Computed values

* perovskite calcium manganese oxide (space group Pnma, no. 62), (100)-oriented surface, film thickness 8.0 Å: MACE-MPA-0 (machine-learned potential) (remark: not the ground state) surface energy 0.9 J/m^2
* orthorhombic Ge3Si3N8 (space group Imm2, no. 44): GGA-PBEsol calculated widest DOS gap near the Fermi level EF 2.144 eV, calculated energy separation between the highest filled and lowest empty states 2.144 eV
* Si3C2Ge (space group Pmm2): GGA-PBEsol average DOS within approximately ±0.4 eV of the Fermi level 0.133 states/eV per atom
* β-GaAlO3 (space group C2/m, no. 12), Zn dopant on an Al site, x_Zn = 25%: r²SCAN+D4 net μ_spin per cell 1 Bohr magnetons, maximum local spin moment 0.196 Bohr magnetons
* Zr3WO8 (space group P1): GGA-PBEsol (remark: doubtful: the cell and its end members may not have kept one structure) mixing energy relative to ZrO2 and WO2 in the P21/c structure 65.12 meV/atom
* 1T-stannic selenide (space group P-3m1, no. 164), nanosheet, 5 layers thick: PBE+D3(BJ) energy of cleavage 0.4 J/m^2
* orthorhombic GaInN2 (space group Pmn2_1, no. 31), S dopant on a N site (next to 3 Ga and 1 In), x_S = 25%: GGA-PBE calculated energy separation between the highest filled and lowest empty states 0.000 eV
* MgZn2O3 (space group P21), neutral O vacancy (next to 3 Mg and 1 Zn), 24-atom cell, from the pure elements: GGA-PBE defect formation energy 5.3 eV
* rhombohedral ZnCdS2 (space group R3m, no. 160), (11-20)-oriented surface, film thickness 7.9 Å: LDA electron affinity 4.2 eV
* tetragonal CdMg3Ti2Zr2 (space group I4mm, no. 107): GGA-PBEsol average DOS within approximately ±0.4 eV of the Fermi level 0.754 states/eV per atom
* orthorhombic NbTa2Ge6 (space group C222, no. 21), vanadium dopant on a Ta site, site fraction 1/8: GGA-PBE substitution energy 0.3 eV
* hexagonal molybdenum mononitride (MoN) (space group P6_3/mmc, no. 194), neutral interstitial C atom, biaxially strained by -1% in the (0001) plane, supercell of 32 atoms, molybdenum-rich: PET-MAD-S 1.6 (machine-learned potential) defect formation energy 2.6 eV
* rhombohedral Sb2SSeTe (space group R3m, no. 160), nanosheet, 2 layers thick: LAK (remark: doubtful) valence band maximum below the vacuum level 5.0 eV
* tetragonal iridium(IV) oxide (IrO2) (space group P4_2/mnm, no. 136), (100)-oriented surface, film thickness 11.4 Å: GGA-PBE E_vac − EF 6.2 eV
* trigonal MoHfSi2C4 (space group P3m1, no. 156), Fe dopant on a Mo site, site fraction 1/4: r²SCAN (remark: doubtful: the average over energy may be far from the value at the Fermi level itself, and can even change the other way) average DOS within approximately ±0.4 eV of the Fermi level 0.217 states/eV per atom
* orthorhombic MoWTe4 (space group Pmma, no. 51), nanosheet, 1L: LDA electron effective mass 0.45 m_e
* ferroelectric lithium metaniobate (space group R3c, no. 161): SevenNet-l3i5 (machine-learned potential) cell volume per atom 11 A^3/atom [observed: volume = 10.62 Å³/atom (300 K, diffraction)]
* tetragonal GeCS4 (space group I-4, no. 82), Sb dopant on a Ge site, site fraction 1/5: WC calculated widest DOS gap near the Fermi level EF 0.864 eV, calculated energy separation between the highest filled and lowest empty states 0.159 eV
* CuSe (space group Pmmn), sheet, 4 layers: PBE+D3 E_vac − EF 4.9 eV
* Cs2CuNbSe4 (space group Fddd), (100) surface, 4.3 Å film: GGA-PBEsol mean nearest-neighbour distance 2.652 Å, slab thickness d between the centres of the outermost atoms 3.947 Å, minimum interatomic distance 2.282 Å
* Al4Se3S (space group P3m1), Cd substituting for Al (site 3 of 4), 1 in 16: r²SCAN+D3(BJ) unit-cell edge length a 3.729 Å, c-axis length 16.12 Å, ⟨d⟩ from the doped site to its 4 NNs 2.611 Å, per-atom volume change ΔV/V0 0.360 %
* orthorhombic ReMo3Te8 (space group Pmm2, no. 25): r²SCAN average DOS within approximately ±0.4 eV of the Fermi level 0.218 states/eV per atom
* monoclinic GaTa3Be (space group C2/m, no. 12), Sn dopant on a Ga site, site fraction 1/6: GGA-PBEsol unit-cell edge length a 9.529 Å, b 9.515 Å, c-axis length 3.366 Å, ⟨d⟩ from the doped site to its 9 NNs 2.735 Å, per-atom volume change ΔV/V0 1.596 %
* elemental silicon (Si), (111)-oriented surface, film thickness: 6.3 Å, termination: H: HSE06@PBE valence band maximum below the vacuum level 5.3 eV
* W2Te3S, nanosheet: GGA-PBEsol electron affinity 3.6 eV
* tungstenite (tungsten(IV) sulfide) (space group P6_3/mmc, no. 194): r²SCAN+rVV10 (remark: doubtful: it includes the strain energy of another functional's geometry) formation enthalpy -1.0 eV/atom [observed: formation enthalpy = -259.4 kJ/mol (C7, 298.15 K)]
* HfZrS2Se2 (space group Cm): r²SCAN+D3(BJ) (remark: doubtful) electron effective mass 0.59 m_e
* rock-salt caesium chloride, (001)-oriented surface, film thickness 6.9 Å: PBEsol+D3(BJ) valence band maximum below the vacuum level 5.7 eV [observed: CsCl (Pm-3m): ionisation energy = 7.71 eV (photoelectric threshold)]
* CuPt-ordered AlInP2, (11-20)-oriented surface, film thickness 6.1 Å: GGA-PBEsol valence band maximum below the vacuum level 5.5 eV
* rock-salt TaC (space group Fm-3m), (110) surface, 14.1 Å film: r²SCAN+D3(BJ) E_vac − EF 4.0 eV [observed: TaC (Fm-3m): work function = 3.93 eV (298 K)]
* tetragonal SnTiO4 (space group I-4m2, no. 119): LDA cell volume per atom 12 A^3/atom
* monoclinic Cu2Co (space group C2/m, no. 12), (100)-oriented surface, film thickness 18.4 Å: r²SCAN magnetization M 0.6 μB per atom